First-principles data

Compound	Space group	Case	experimental value	Functional	Remark	Result
Cd4Zn3S6Se	R3m	at 4 GPa	-	MACE-MPA-0 (machine-learned potential)	-	cell volume per atom 23 Å³ per atom
MgIn2Se2S2	P1	-	-	PET-MAD-S 1.6 (machine-learned potential)	-	enthalpy of formation -1.0 eV atom⁻¹
ordered CsSr0.5Ca0.5IBr2	I4/mmm	-	-	GGA-PBEsol	-	cell volume per atom 41 Å³ per atom
NbAuAl	P-6m2	on the lattice of HfAuAl	-	HSE	-	lowest Γ-point phonon frequency excluding acoustic modes (imaginary reported as negative) 66.91 cm-1
Cu2ZnAsS4	I-42m	-	-	GGA-PBEsol	without LO-TO splitting	highest Γ-point phonon frequency 314 cm-1
Al6P3As2Sb	P3m1	-	-	GGA-PBEsol	-	VRH shear modulus G 38.50 GPa; Young's modulus (Voigt–Reuss–Hill average) 98.49 GPa; elastic stiffness constant C11 131.2 GPa; elastic stiffness constant C12 51.03 GPa; elastic stiffness constant C13 38.12 GPa
Nb3Sc2Zn	P4/mmm	on the lattice of Zr3Sc2Zn	-	GGA-PBEsol	-	lowest Γ-point phonon frequency excluding acoustic modes (imaginary reported as negative) 79.82 cm-1
Y2ScIn2	Immm	-	-	r²SCAN	-	average DOS within approximately ±0.2 eV of the Fermi level 0.970 states/eV per atom; ħω_p (directional average) 2.352 eV; directionally averaged resistivity–mean free path product 24.16 10⁻¹⁶ Ω m²
Mn3FeAl4	P4/mmm	-	-	GGA-PBEsol	-	unit-cell edge length a 2.830 Å; cell parameter along the c axis 12.20 Å; density 5.585 g/cm³; ⟨dNN⟩ 2.497 Å
RuWCN	I4_1md	-	-	vdW-DF2	-	enthalpy of formation 0.3 eV atom⁻¹
ZrTe	P-6m2	-	volume 23.63 Å³/atom (diffraction)	r²SCAN+SOC	-	cell volume per atom 24 Å³ per atom
β-Ga2O3	-	+2.4% biaxial strain in the (100) plane	-	r²SCAN	-	strain energy Es 9.239 meV atom⁻¹; average in-plane stress (tensile positive) 5.775 GPa
MgCd2F6	P-31m	-	-	r²SCAN	-	computed bandgap 4.4 eV
NiSn	P6_3/mmc	-	a = 4.05, c = 5.12 Å (NiAs type)	r²SCAN	-	density 8.666 g/cm³; ⟨dNN⟩ 2.562 Å; unit-cell edge length a 3.946 Å; cell parameter along the c axis 5.042 Å; average distance from the Ni site to its 8 nearest neighbors 2.583 Å
TaMo2	Fd-3m	-	-	TPSS	-	cell volume per atom 17 Å³ per atom
Ru3InSi2	P4/mmm	-	-	HSE	-	average DOS within approximately ±0.2 eV of the Fermi level 0.221 states/eV per atom
CaAu2Si2	I4/mmm	on the lattice of CaAu2Ge2	-	r²SCAN	-	average DOS within approximately ±0.2 eV of the Fermi level 0.282 states/eV per atom
Zn7Se6Te	Imm2	-	-	PBEsol+D3(BJ)	-	computed bandgap 0.9 eV
MgPb3SnS5	R3m	-1.2% uniaxial strain along [0001]	-	GGA-PBEsol	without LO-TO splitting	highest Γ-point phonon frequency 274 cm-1
Ba3Sc4O9	R-3	+4.5% biaxial strain in the (11-20) plane	-	GGA-PBEsol	-	strain energy Es 44.34 meV atom⁻¹; average in-plane stress (tensile positive) 10.41 GPa
ordered Si0.5Ge0.5	Pmma	+4.5% biaxial strain in the (010) plane	-	r²SCAN	-	unit-cell edge length a 4.097 Å; unit-cell parameter b 3.864 Å; cell parameter along the c axis 5.793 Å; density 3.647 g/cm³; ⟨dNN⟩ 2.434 Å; shortest Si nearest-neighbour distance 2.434 Å
Mg5SeTe4	I-4m2	-	-	LDA	doubtful: it includes the strain energy of another functional's geometry	enthalpy of formation -0.9 eV atom⁻¹
LaRh	P2_1/m	-	-	GGA-PBEsol	-	average DOS within approximately ±0.4 eV of the Fermi level 0.511 states/eV per atom
ScPtPdIn	F-43m	-	-	MACE-MPA-0 (machine-learned potential)	-	lowest Γ-point phonon frequency excluding acoustic modes (imaginary reported as negative) 76.70 cm-1